First-principles data

O$_{6}$ScY$_{3}$ in P3m1 by DFT-PBEsol -> volume per atom 13 Å^3/atom
Ag$_{8}$KLuSb$_{4}$ in C2/m, pressurized to 4.5 GPa by PET-OMAD-S (machine-learned potential) -> volume per atom 20 Å^3/atom
ScTaNb2Mn2 in Imm2 by PET-OMAD-S (machine-learned potential) -> volume per atom 16 Å^3/atom
Mo$_{3}$N$_{2}$ in R3m by DFT-PBE -> volume per atom 11 Å^3/atom
GaInO$_{6}$Zn$_{3}$ in R3m by DFT (LDA) -> volume per atom 11 Å^3/atom
Co3NiSi8 in Cmmm, +1% uniaxial strain along [010] by GFN1-xTB (tight binding) -> volume per atom 14 Å^3/atom
Fe$_{2}$Pd in P6$_{3}$/mmc by SevenNet-l3i5 (machine-learned potential) -> volume per atom 14 Å^3/atom
Cd4Se3Te in P3m1, -3% uniaxial strain along [0001] by DFT-PBEsol -> volume per atom 29 Å^3/atom
CsCl-type LiMg, pressurized to 6 GPa by DFT-PBE -> volume per atom 17 Å^3/atom
AgCuN in P$\bar{6}$m2 by PET-OMAD-S (machine-learned potential) -> volume per atom 13 Å^3/atom
Co$_{2}$Mo$_{2}$NiSi$_{4}$ in P3m1, (0001) in-plane biaxial strain of -3% by PET-MAD-S 1.6 (machine-learned potential) -> volume per atom 13 Å^3/atom
AgBr$_{6}$Rb$_{2}$Sc in I4/mmm by PET-OMat-S+D3(BJ) (machine-learned potential) -> volume per atom 32 Å^3/atom
Al$_{2}$Mo in I4$_{1}$/amd, pressurized to 6 GPa by SevenNet-l3i5 (machine-learned potential) -> volume per atom 15 Å^3/atom
PbHfO3 in R3m, +2% biaxial strain in the (0001) plane by PET-OMat-S (machine-learned potential) -> volume per atom 15 Å^3/atom; vs experiment: unstrained PbHfO3 (Pbam): volume = 14.10 Å³/atom (100 K, diffraction)
CdO$_{2}$Zn in R3m, (0001) in-plane biaxial strain of -0.5% by DFT-PBEsol -> volume per atom 14 Å^3/atom
Ag$_{3}$Eu$_{2}$N$_{4}$Ta in C2/c by PBE+U -> volume per atom 18 Å^3/atom
N$_{2}$NbTa in P3m1, -1% [11$\bar{2}$0] uniaxial strain by rSCAN -> volume per atom 11 Å^3/atom
AlN$_{5}$Sc$_{2}$Y$_{2}$ in R3m, (0001) in-plane biaxial strain of +1.5% by PET-OMAD-S (machine-learned potential) -> volume per atom 12 Å^3/atom
Ca$_{5}$O$_{6}$Zn in P$\bar{6}$m2, (0001) in-plane biaxial strain of +1.5% by PET-OMat-S (machine-learned potential) -> volume per atom 16 Å^3/atom
HfN$_{4}$Nb$_{2}$V in P2/m, (100) in-plane biaxial strain of -1.6% by DFT-PBE -> volume per atom 10 Å^3/atom
rock-salt lanthanum monosulfide in Fm$\bar{3}$m, pressurized to 2 GPa by DFT-PBE -> volume per atom 25 Å^3/atom; vs experiment: LaS (Fm-3m) at ambient pressure: volume = 24.24 Å³/atom (diffraction)
ZrTi6N7 in R-3m by DFT-PBE -> volume per atom 10 Å^3/atom
Co4B3 in C2/c by DFT-PBEsol -> volume per atom 8 Å^3/atom
Cd$_{2}$Mg$_{3}$O$_{5}$ in I4/mmm, (100) in-plane biaxial strain of +1.2% by DFT-PBEsol -> volume per atom 11 Å^3/atom
Cs$_{2}$F$_{6}$InRb in Fm$\bar{3}$m, -3% [111] uniaxial strain by DFT-PBEsol -> volume per atom 21 Å^3/atom
PbSTe$_{3}$ in Cm by DFT (LDA) -> volume per atom 30 Å^3/atom
Al$_{2}$C$_{2}$Ca in P2/m by DFT-PBEsol -> volume per atom 14 Å^3/atom
KS$_{2}$Sb in R$\bar{3}$m by PET-MAD-S 1.6+D3(BJ) (machine-learned potential) -> volume per atom 26 Å^3/atom
Fe$_{2}$Gd in F$\bar{4}$3m by PET-OMat-S (machine-learned potential) -> volume per atom 16 Å^3/atom
CN$_{3}$Nb$_{3}$Ta in R3m by MACE-MPA-0 (machine-learned potential) -> volume per atom 11 Å^3/atom
InGaAs2 in Aem2 by PET-OMat-S (machine-learned potential) -> volume per atom 27 Å^3/atom
BiFe$_{3}$Ga in R$\bar{3}$m by DFT-PBE -> volume per atom 15 Å^3/atom